{"formula": "LuZn", "sg": "Pm-3m", "case": "on the lattice of ScZn", "xc": "DFT (LDA)", "electronic density of states near the Fermi level (within about 0.2 eV) [states/eV per atom]": 0.998, "mean Fermi velocity ⟨v_F⟩ [10⁵ m/s]": 3.099, "G_H [GPa]": 48.53, "VRH-averaged elastic modulus E [GPa]": 129.2, "elastic modulus C11 [GPa]": 158.1, "elastic modulus C12 [GPa]": 111.9}
{"formula": "ScNiF6", "sg": "P-1", "case": "on the lattice of ScPtF6", "xc": "DFT-PBEsol", "remark": "doubtful: the cell isn't fully relaxed", "electronic density of states near the Fermi level (within about 0.2 eV) [states/eV per atom]": 0.507, "spin polarisation of the electronic states near the Fermi level [%]": 87.39, "largest on-site spin moment [μB]": 0.835}
{"formula": "Y2Ni2Te", "sg": "P-6m2", "xc": "hybrid DFT (HSE06)", "electronic density of states near the Fermi level (within about 0.2 eV) [states/eV per atom]": 0.669, "G_H [GPa]": 19.12, "VRH-averaged elastic modulus E [GPa]": 53.09, "elastic modulus C11 [GPa]": 109.5, "elastic modulus C12 [GPa]": 67.27, "elastic modulus C13 [GPa]": 57.66}
{"formula": "ZnScZr2", "sg": "P4mm", "xc": "DFT (LDA)", "electronic density of states near the Fermi level (within about 0.2 eV) [states/eV per atom]": 1.028, "mean Fermi velocity ⟨v_F⟩ [10⁵ m/s]": 2.074}
{"formula": "TiV2Cr", "sg": "P4/mmm", "xc": "PBEsol+SOC", "electronic density of states near the Fermi level (within about 0.2 eV) [states/eV per atom]": 1.596}
{"formula": "hcp Ir", "sg": "P63/mmc", "case": "+1.2% biaxial strain in the (11-20) plane", "xc": "r2SCAN+SOC", "electronic density of states near the Fermi level (within about 0.2 eV) [states/eV per atom]": 1.168, "mean Fermi velocity ⟨v_F⟩ [10⁵ m/s]": 4.949}
{"formula": "AuAg3", "sg": "I4/mmm", "xc": "DFT (LDA)", "electronic density of states near the Fermi level (within about 0.2 eV) [states/eV per atom]": 0.270, "mean Fermi velocity ⟨v_F⟩ [10⁵ m/s]": 12.61}
{"formula": "BaCrF6", "sg": "R-3m", "case": "-1% isotropic strain within the (0001) plane", "xc": "MVS", "electronic density of states near the Fermi level (within about 0.2 eV) [states/eV per atom]": 0.837, "spin polarisation of the electronic states near the Fermi level [%]": 100, "largest on-site spin moment [μB]": 2.057}
{"formula": "MgCd2Sn", "sg": "P4/mmm", "xc": "BEEF-vdW", "electronic density of states near the Fermi level (within about 0.2 eV) [states/eV per atom]": 0.434}
{"formula": "Sc2VZn", "sg": "P4/mmm", "case": "lattice fixed to that of Sc2NbZn", "xc": "DFT (r2SCAN)", "electronic density of states near the Fermi level (within about 0.2 eV) [states/eV per atom]": 1.054}
{"formula": "Mg6SiAl", "sg": "P4/mmm", "xc": "DFT (r2SCAN)", "remark": "doubtful: the k-mesh, or the interpolation on it, may be too coarse", "electronic density of states near the Fermi level (within about 0.2 eV) [states/eV per atom]": 0.380}
{"formula": "LaTiNiAs2", "sg": "I-4m2", "xc": "DFT-PBEsol", "electronic density of states near the Fermi level (within about 0.2 eV) [states/eV per atom]": 0.957, "G_H [GPa]": 40.85, "VRH-averaged elastic modulus E [GPa]": 107.8, "elastic modulus C11 [GPa]": 158.9, "elastic modulus C12 [GPa]": 74.98, "elastic modulus C13 [GPa]": 79.19}
{"formula": "W2TiSiC4", "sg": "P3m1", "case": "+1% biaxial strain in the (0001) plane", "xc": "DFT-PBEsol", "electronic density of states near the Fermi level (within about 0.2 eV) [states/eV per atom]": 0.462, "strain energy per atom [meV per atom]": 2.289, "mean biaxial stress (tension positive) [GPa]": 2.965}
{"formula": "PtSeTe", "sg": "P-3m1", "case": "-2.25% strain applied along the [1-100] axis", "xc": "r2SCAN+D3(BJ)", "electronic density of states near the Fermi level (within about 0.2 eV) [states/eV per atom]": 0.351, "strain energy per atom [meV per atom]": 4.285, "σ (uniaxial, tension positive) [GPa]": -2.705}
{"formula": "YScGe2", "sg": "Amm2", "xc": "DFT (LDA)", "electronic density of states near the Fermi level (within about 0.2 eV) [states/eV per atom]": 0.508, "mean Fermi velocity ⟨v_F⟩ [10⁵ m/s]": 4.438}
{"formula": "BaAlAu2Ga", "sg": "I-4m2", "xc": "AM05", "electronic density of states near the Fermi level (within about 0.2 eV) [states/eV per atom]": 0.573}
{"formula": "SrCa2AgN", "sg": "P4/mmm", "xc": "LAK", "electronic density of states near the Fermi level (within about 0.2 eV) [states/eV per atom]": 0.553}
{"formula": "BaCu2Si", "sg": "R-3m", "xc": "DFT (LDA)", "electronic density of states near the Fermi level (within about 0.2 eV) [states/eV per atom]": 0.471, "mean Fermi velocity ⟨v_F⟩ [10⁵ m/s]": 5.351}
{"formula": "LuAu4In", "sg": "Cmmm", "xc": "HSE03", "electronic density of states near the Fermi level (within about 0.2 eV) [states/eV per atom]": 0.282}
{"formula": "MgLa2InN", "sg": "P4/mmm", "xc": "MS-B86bl", "electronic density of states near the Fermi level (within about 0.2 eV) [states/eV per atom]": 0.311}
{"formula": "Ga2Al3P2N3", "sg": "R3m", "xc": "r2SCAN+SOC", "electronic density of states near the Fermi level (within about 0.2 eV) [states/eV per atom]": 0.059}
{"formula": "Nb2TaRh", "sg": "P4/mmm", "xc": "DFT-PBEsol", "electronic density of states near the Fermi level (within about 0.2 eV) [states/eV per atom]": 0.907, "mean Fermi velocity ⟨v_F⟩ [10⁵ m/s]": 3.702, "G_H [GPa]": 50.96, "VRH-averaged elastic modulus E [GPa]": 141.8, "elastic modulus C11 [GPa]": 265.3, "elastic modulus C12 [GPa]": 231.2}
{"formula": "Y2Al2Se", "sg": "R-3m", "case": "lattice fixed to that of Y2Ga2Se", "xc": "DFT (r2SCAN)", "electronic density of states near the Fermi level (within about 0.2 eV) [states/eV per atom]": 0.300, "isotropically averaged Drude plasma energy [eV]": 3.054, "ω_p (basal plane) [eV]": 2.914, "ħω_p,c [eV]": 3.317, "orientation-averaged ρλ product [10⁻¹⁶ Ω m²]": 28.48, "bulk resistivity × MFP, basal plane [10⁻¹⁶ Ω m²]": 30.86}
{"formula": "Zn4GaGe", "sg": "Pmmm", "xc": "SG4", "electronic density of states near the Fermi level (within about 0.2 eV) [states/eV per atom]": 0.307}
{"formula": "SrCu2Al", "sg": "R-3m", "xc": "DFT (LDA)", "electronic density of states near the Fermi level (within about 0.2 eV) [states/eV per atom]": 0.473, "mean Fermi velocity ⟨v_F⟩ [10⁵ m/s]": 6.449}
{"formula": "Pd3Zn", "sg": "Pmmm", "xc": "DFT (r2SCAN)", "remark": "doubtful: the average over energy may be far from the value at the Fermi level itself, and can even change the other way", "electronic density of states near the Fermi level (within about 0.2 eV) [states/eV per atom]": 0.867}
{"formula": "Pd2Si", "sg": "Immm", "xc": "DFT (r2SCAN)", "electronic density of states near the Fermi level (within about 0.2 eV) [states/eV per atom]": 0.308, "mean Fermi velocity ⟨v_F⟩ [10⁵ m/s]": 8.941, "isotropically averaged Drude plasma energy [eV]": 7.245, "orientation-averaged ρλ product [10⁻¹⁶ Ω m²]": 9.141, "expt.": "Pd2Si (P-62m): plasma energy = 2.8 eV (Drude fit to optical constants)"}
{"formula": "TiIrCoAl", "sg": "F-43m", "xc": "WC", "electronic density of states near the Fermi level (within about 0.2 eV) [states/eV per atom]": 0.369, "mean Fermi velocity ⟨v_F⟩ [10⁵ m/s]": 3.428, "spin polarisation of the electronic states near the Fermi level [%]": 81.28, "largest on-site spin moment [μB]": 0.940}
{"formula": "Ba2Y2LiAg3", "sg": "I4mm", "case": "-0.5% strain applied along the [001] axis", "xc": "LAK", "electronic density of states near the Fermi level (within about 0.2 eV) [states/eV per atom]": 0.874}
{"formula": "PtSb2", "sg": "Fm-3m", "xc": "BEEF-vdW", "electronic density of states near the Fermi level (within about 0.2 eV) [states/eV per atom]": 0.358}
{"formula": "Pt2RhZn", "sg": "Pmm2", "xc": "LDA (VWN)", "electronic density of states near the Fermi level (within about 0.2 eV) [states/eV per atom]": 1.282, "mean Fermi velocity ⟨v_F⟩ [10⁵ m/s]": 2.474}
{"formula": "IrRu3", "sg": "Pmmm", "xc": "AM05", "electronic density of states near the Fermi level (within about 0.2 eV) [states/eV per atom]": 0.924, "mean Fermi velocity ⟨v_F⟩ [10⁵ m/s]": 5.845}